Calculations on GeSi9C2 (Pm) (uniaxially strained by +2% along [100]) with DFT (PBEsol) yield a V/N of 16.4 Å³ per atom.
Calculations on RbGeI3 (rubidium germanium iodide) (Pm-3m) with DFT (PBEsol) yield a V/N of 40.0 Å³ per atom. Measurements on it find a volume of 43.07 Å³/atom (diffraction).
Calculations on PbHgSSe (P3m1) with DFT (PBEsol) yield a V/N of 31.0 Å³ per atom.
Calculations on α-germanium nitride with PET-OMat-S (machine-learned potential) yield a V/N of 12.8 Å³ per atom.
With PET-OMat-S (machine-learned potential), we obtain for lead tin ruthenium oxide (Pb3SnRu2O9) (P4/mmm) (biaxial ε_∥ = +4.5%, (001) plane) a V/N of 13.8 Å³ per atom.
With PET-OMat-S (machine-learned potential), we obtain for GaAl5P3As3 (P3m1) (biaxial ε_∥ = -1%, (0001) plane) a V/N of 21.9 Å³ per atom.
Calculations on zinc-blende cadmium sulfide (F-43m) with PET-OMat-S (machine-learned potential) yield a V/N of 26.1 Å³ per atom. As measured, it has a volume of 24.81 Å³/atom (diffraction).
Calculations on GeSi5C2 (R3m) (biaxial ε_∥ = -1%, (0001) plane) with PET-OMat-S (machine-learned potential) yield a V/N of 15.0 Å³ per atom.
With PET-OMAD-S (machine-learned potential), we obtain for TaNb (P4/nmm) a V/N of 17.6 Å³ per atom.
Calculations on gamma-tellurium dioxide (uniaxially strained by +1.6% along [100]) with PET-OMAD-S+D3(BJ) (machine-learned potential) (remark: doubtful: it relaxed to a cell whose proportions differ from the given one's by over 8%) yield a V/N of 13.8 Å³ per atom. In the lab, unstrained TeO2 (P212121) shows a volume of 15.23 Å³/atom (diffraction).
Calculations on Nb4TaC2N3 (P-6m2) with DFT (PBEsol) yield a V/N of 10.9 Å³ per atom.
Calculations on Ca4Mn6O13 (Fmm2) with PBE+U yield a V/N of 14.7 Å³ per atom.
With SCAN, we obtain for hafnium tin oxide (HfSnO4) (P-4m2) a V/N of 11.2 Å³ per atom.
With DFT (PBE), we obtain for Nb2VCo9 intermetallic (P6_3mc) a V/N of 12.1 Å³ per atom.
Calculations on scandium aluminum phosphide (Sc2AlP3) (P-6m2) with DFT (PBEsol) yield a V/N of 17.8 Å³ per atom.
With PET-OMat-S (machine-learned potential), we obtain for Si3Ge3N8 (Pm) (-2.4% biaxial strain in the (001) plane) a V/N of 11.3 Å³ per atom.
With DFT (r2SCAN), we obtain for Ge2Pb5C5 (P3m1) (1 GPa) a V/N of 19.0 Å³ per atom.
Calculations on Cu6Hg3As4S12 (R3) (uniaxially strained by +1% along [0001]) with revPBE+D3(BJ) yield a V/N of 19.7 Å³ per atom. When unstrained Cu6Hg3As4S12 (R3) is measured, the volume is 20.43 Å³/atom (diffraction).
Calculations on Ge5Sn (I-4m2) with GFN1-xTB (tight binding) yield a V/N of 25.5 Å³ per atom.
With DFT (PBE), we obtain for Ti3Zn intermetallic (Pmm2) a V/N of 16.5 Å³ per atom.
With rVV10, we obtain for GeBiSb3S7 (P3m1) (0.5 GPa) a V/N of 24.5 Å³ per atom.
With SevenNet-0 (machine-learned potential), we obtain for cadmium mercury sulfide (CdHg3S4) (P3m1) a V/N of 26.9 Å³ per atom.
With DFT (r2SCAN), we obtain for HfW2Si6 (C2/m) a V/N of 14.3 Å³ per atom.
With DFT (PBEsol), we obtain for CoRuAl2 (P4/mmm) (+1.5% uniaxial strain along [001]) a V/N of 12.4 Å³ per atom.
With r2SCAN+D3(BJ), we obtain for trigonal Te (P3221) (at 1.5 GPa) a V/N of 32.0 Å³ per atom. In the lab, Te (P3121) at ambient pressure shows a volume of 34.00 Å³/atom (diffraction).
Calculations on rock-salt lead telluride (6 GPa) with GFN1-xTB (tight binding) yield a V/N of 28.5 Å³ per atom. Experimentally, PbTe (Fm-3m) at ambient pressure has a volume of 33.60 Å³/atom (diffraction).
Calculations on Hf2V intermetallic (P-3m1) (biaxial ε_∥ = -2%, (0001) plane) with DFT (PBE) yield a V/N of 19.2 Å³ per atom.
Calculations on MoSi3C4 (P3m1) with DFT (r2SCAN) yield a V/N of 11.0 Å³ per atom.
Calculations on ilmenite-type lithium tantalate (R-3) with DFT (PBEsol) yield a V/N of 11.1 Å³ per atom. As measured, LiTaO3 (R3c) has a volume of 10.56 Å³/atom (diffraction).
With DFT (PBEsol), we obtain for TaCr4C5 (R-3m) (spins alternating (11-20) planes) a V/N of 8.8 Å³ per atom.
With DFT (r2SCAN), we obtain for cubic perovskite SrTaO3 (Pm-3m) a V/N of 13.2 Å³ per atom.
With GFN1-xTB (tight binding), we obtain for zinc-blende gallium nitride (F-43m) (8 GPa) a V/N of 12.0 Å³ per atom. In the lab, GaN (P63mc) at ambient pressure shows a volume of 11.52 Å³/atom (diffraction).